[rev-vdW-DF2] GeSc2SeTe3 (R3m): energy of formation = -0.99 eV/atom
[SCAN] lanthanum lutetium oxide (P3m1), -2.4% (0001) biaxial strain: energy relative to the unstrained cell = 15.14 meV/atom, mean in-plane stress, positive in tension = -7.416 GPa
[r2SCAN meta-GGA] K3NaTe2O8 (P-3m1): mean electron mass = 0.57 m_e
[DFT (PBE)] intermetallic Mn2FeNi (P4/mmm), -2.25% (100) biaxial strain: net moment = 1.83 μB/atom
[PET-OMat-S (machine-learned potential)] SnGeC14 (P-42m): lowest optical phonon at the zone centre (negative if imaginary) = 199.9 cm⁻¹
[PET-OMAD-S (machine-learned potential)] intermetallic NaYBi6 (P4/mmm) (remark: without LO-TO splitting): top optical phonon = 136 cm-1
[DFT-LDA] antifluorite dimagnesium silicide: longitudinal speed of sound in a polycrystal = 7.742 km/s, transverse speed of sound in a polycrystal = 4.856 km/s, elastic Debye temperature = 582.4 K; vs lab value: Debye temperature 398 K
[optB88-vdW] CaF2 (Pnma): calculated smallest direct gap = 7.704 eV; vs lab value: CaF2 (Fm-3m): smallest direct gap 12.1 eV (far-UV reflectance)
[r2SCAN meta-GGA] tantalum sulfide (Ta2S5) (Pbam): density = 4.689 g/cm³, mean distance to the nearest neighbour = 2.293 Å, lattice constant a = 6.048 Å, lattice constant b = 15.40 Å, lattice constant c = 3.971 Å, shortest distance from Ta to another atom = 2.253 Å
[PBE+D3(BJ)] indium(II) sulfide (P63/mmc): volume = 26.3 Å³/atom; vs lab value: InS (Pnnm): volume 23.29 Å³/atom (diffraction)
[DFT (PBEsol)] In4Sb3Bi (Pmm2), shear strain of +4.5% between the [010] and [001] directions: mean distance to the nearest neighbour = 2.825 Å, shortest distance from Sb to its first shell of neighbours = 2.807 Å, longest distance from Sb to its first shell of neighbours = 2.853 Å
[PET-OMat-S (machine-learned potential)] vanadium niobium carbide (VNbC) (P3m1): bulk modulus = 205 GPa
[GFN1-xTB (tight binding)] Ge5Si11 (Pm), -1% (010) biaxial strain (remark: doubtful: the gap is so narrow that the bands may be crossed or inverted): calculated smallest direct gap = 0.119 eV
[DFT (PBE)] Mg4Mn12CdGa12 (I-43m): largest spin moment on one atom = 3.110 μB
[r2SCAN meta-GGA] Pb3C2Ge (Cm): density = 8.764 g/cm³, mean distance to the nearest neighbour = 2.383 Å, lattice constant a = 14.60 Å, lattice constant b = 3.952 Å, lattice constant c = 9.788 Å, β of the conventional cell = 105.5 °
[HSE06 hybrid DFT] Pb2Sn8Se5Te5 (Cm), -0.8% (001) biaxial strain: calculated band gap = 0.23 eV
[DFT (PBEsol)] Bi2Sc2Se3TeS2, sheet (remark: doubtful): ionization energy = 5.89 eV
[r2SCAN meta-GGA] gamma-trisilicon tetranitride (Fd-3m): calculated band gap = 4.02 eV; vs lab value: band gap 4.85 eV (powder, soft X-ray emission and absorption)
[DFT (PBE)] tungsten chromium oxide (WCrO6) (Cmm2): longest distance from W to its first shell of neighbours = 2.161 Å
[SevenNet-l3i5 (machine-learned potential)] chromium tantalum niobium carbide (CrTaNbC3) (I4mm) (remark: without LO-TO splitting): top optical phonon = 765 cm-1
[SevenNet-l3i5 (machine-learned potential)] GeSn4 (R-3m), +2.4% uniaxial strain along [010]: volume = 33.5 Å³/atom
[GLLB-SC] SnGe3S2Se2 (Pm), +1.6% (001) biaxial strain: calculated band gap = 1.54 eV
[BLYP] magnesium zinc oxide (Mg2ZnO3) (P-3m1), -1% (0001) biaxial strain: volume = 11.8 Å³/atom
[PET-OMat-S (machine-learned potential)] intermetallic TiTaMoAl (F-43m): longitudinal speed of sound in a polycrystal = 4.973 km/s, transverse speed of sound in a polycrystal = 2.136 km/s, elastic Debye temperature = 282.3 K
[DFT-LDA] LiCNS (P63mc) (remark: doubtful): mean electron mass = 0.82 m_e
[DFT (PBE)] hafnium tin oxide (HfSnO4) (P-4m2): density = 8.543 g/cm³, mean distance to the nearest neighbour = 2.053 Å, lattice constant a = 3.601 Å, lattice constant c = 5.415 Å, mean distance from the Sn site to its 4 nearest neighbours = 2.062 Å
[DFT (PBE)] lead silver zirconium telluride (PbAg2ZrTe4) (Cmm2): mean electron mass = 1.61 m_e
[DFT (PBE)] La2AsF2Cl (P4mm): elastic constant C33 = 94.35 GPa, elastic constant C44 = 21.40 GPa
[DFT (PBEsol)] yttrium scandium gallium nitride (YSc2GaN4) (I4/mmm) (remark: without LO-TO splitting): top optical phonon = 518 cm-1
[DFT (PBEsol)] intermetallic Fe3Co3Pd2Ni4 (Cm), uniaxially strained by +3.6% along [100]: density of states within about 0.4 eV of the Fermi level = 1.141 states/eV per atom, spin polarisation near the Fermi level = -59.72 %, largest spin moment on one atom = 2.610 μB, energy relative to the unstrained cell = 9.709 meV/atom, uniaxial stress, positive in tension = 7.585 GPa
[DFT (PBE)] strontium titanium tin oxide (Sr2TiSnO6) (Amm2): energy of formation = -2.62 eV/atom
[DFT-LDA] zinc-blende GaP (F-43m): mean electronic relative permittivity = 10.68, long-wavelength refractive index (mean over directions) = 3.268, birefringence (extraordinary less ordinary index) = 0.000; vs lab value: electronic permittivity 9.03 (zincblende), refractive index 3.2 (sphalerite)